Task: estimate the PBE result for HfTaNi2 (P4/mmm) (remark: doubtful: it includes the strain energy of another functional's geometry).
Answer: E_form -0.24 eV/atom

Q: What does r2SCAN give for TaHfN (Pm, #6) (Pm order with 42% unlike pairs)?
A: The E_form is -1.23 eV/atom.

Task: estimate the PET-OMat-S (machine-learned potential) result for SnSi₆C (Cm, #8).
Answer: E_form 0.21 eV/atom

Q: What does PBE give for SnHfO₄ (P2/c, #13) (remark: doubtful: it includes the strain energy of another functional's geometry)?
A: The E_form is -2.53 eV/atom.

In experiments on GeSb2Te4 (phase not stated), the formation enthalpy is -92 kJ/mol.
Q: What does rVV10 give for GST124 (I-4m2, #119)?
A: The E_form is 0.01 eV/atom.

Q: What does PET-OMat-S (machine-learned potential) give for Cd₂Co₃Fe₃C₂ (P4mm, #99)?
A: The E_form is 0.11 eV/atom.

Q: What does MACE-MPA-0 (machine-learned potential) give for CuSnZnO3 (P4mm) (remark: doubtful: it includes the strain energy of another functional's geometry)?
A: The E_form is -1.03 eV/atom.

Task: estimate the PBEsol result for Cd₂PbS₃ (Cmmm, #65).
Answer: E_form -0.29 eV/atom

Q: What does r2SCAN give for Al₂Au₂Th (P4/nmm, #129)?
A: The E_form is -0.78 eV/atom.

Task: estimate the PBE+D3(BJ) result for SnW₃S₈ (Imm2, #44).
Answer: E_form -0.63 eV/atom

Task: estimate the PBEsol result for In₂CuNi (P2/m, #10).
Answer: E_form -0.14 eV/atom

In experiments on AgInSe2 (I-42d), the formation enthalpy is -241.8 kJ/mol, or -0.6265 eV/atom.
Task: estimate the LDA result for chalcopyrite silver indium selenide.
Answer: E_form -0.33 eV/atom

Q: What does PET-OMat-S+D3(BJ) (machine-learned potential) give for Cs2PbGeBr6 (Fm-3m)?
A: The E_form is -1.46 eV/atom.

Task: estimate the LDA result for Zn6Se5Te (P3m1).
Answer: E_form -0.51 eV/atom

Task: estimate the PBEsol result for NaTlZn2F6 (Pmm2).
Answer: E_form -2.27 eV/atom

Task: estimate the r2SCAN result for AuK₂SbCl₆ (Fm-3m, #225).
Answer: E_form -1.27 eV/atom

Task: estimate the MACE-MPA-0 (machine-learned potential) result for AlSc₂Y₃N₆ (Cm, #8).
Answer: E_form -1.60 eV/atom

Q: What does PBE give for Al₉MnMg₃Si₅ (P-62m, #189)?
A: The E_form is -0.09 eV/atom.

Q: What does LDA give for PtBrCl (Cc)?
A: The E_form is -0.47 eV/atom.

Experiment gives Si3N4 (P63/m) a formation enthalpy of -828 kJ/mol (powder, 298.15 K, fluorine combustion calorimetry).
Task: estimate the r2SCAN result for β-silicon nitride (started as P63).
Answer: E_form -1.28 eV/atom

Task: estimate the r²SCAN+rVV10 result for GaCu₃Ni₃Li (Amm2, #38) (remark: doubtful: it includes the strain energy of another functional's geometry).
Answer: E_form -0.10 eV/atom

Task: estimate the PET-OMat-S (machine-learned potential) result for In₅NP₃As (Imm2, #44).
Answer: E_form -0.10 eV/atom

Q: What does MACE-MPA-0 (machine-learned potential) give for CaLi₆Cl₈ (Fm-3m, #225)?
A: The E_form is -2.01 eV/atom.

Task: estimate the SevenNet-l3i5 (machine-learned potential) result for SnHfIn₂Cu₂O₈ (Imm2, #44).
Answer: E_form -1.53 eV/atom